Simulation summary

formula & space group & case & experimental value & theory & remark & result \\
\hline
BaCoP₂O₇ & #2 & - & - & r²SCAN & - & largest local spin magnetic moment μ_spin 2.710 Bohr magnetons \\
beta-germanium telluride & - & +3% isotropic strain within the (001) plane & unstrained GeTe (Fm-3m): volume 26.81 Å³/atom (diffraction) & MACE-MPA-0 (machine-learned potential) & - & mean atomic volume 28.7 A^3/atom \\
NbZrO4 & P-4m2 & - & - & MACE-MPA-0 (machine-learned potential) & without LO-TO splitting & highest Γ-point phonon frequency 566 cm⁻¹ \\
BaSrZrSnO₆ & #47 & - & - & r²SCAN & doubtful & hole effective mass mh* harmonically averaged over directions 1.212 m_0 \\
Ti2HfCN2 & P3m1 & -1.2% biaxial strain in the (0001) plane & - & PET-OMat-S (machine-learned potential) & - & energy relative to the unstrained structure 5.006 meV atom⁻¹; ⟨σ∥⟩ (tension positive) -6.271 GPa \\
HfZr₂N₃ & #164 & - & - & CHGNet 0.3.0 (machine-learned potential) & - & mean atomic volume 12.1 A^3/atom \\
InAlNSb & #156 & - & - & GGA-PBEsol & - & average DOS within approximately ±0.2 eV of the Fermi level 0.236 states/eV per atom \\
RuNi₃Si₈ & #166 & - & - & LAK & - & average DOS within approximately ±0.4 eV of the Fermi level 0.244 states/eV per atom \\
MnSeO4 & Cmcm & spins alternating (001) planes & - & MS2 & - & net magnetic moment μ 0.00 μB per atom \\
selenium & #51 & +3% isotropic strain within the (001) plane & - & r2SCAN+D3(BJ) & doubtful & energy relative to the unstrained structure 18.08 meV atom⁻¹ \\
ordered Hg₀.₅Zn₀.₅Se & #156 & (10-10)-plane biaxial strain: +1.6%, cell clamped out of plane & - & Stillinger-Weber (force field) & - & energy relative to the unstrained structure 5.170 meV atom⁻¹; ⟨σ∥⟩ (tension positive) 2.013 GPa \\
TlGeI₃ & #160 & - & - & GW (G0W0 from PBE) & - & computed Eg 1.45 eV \\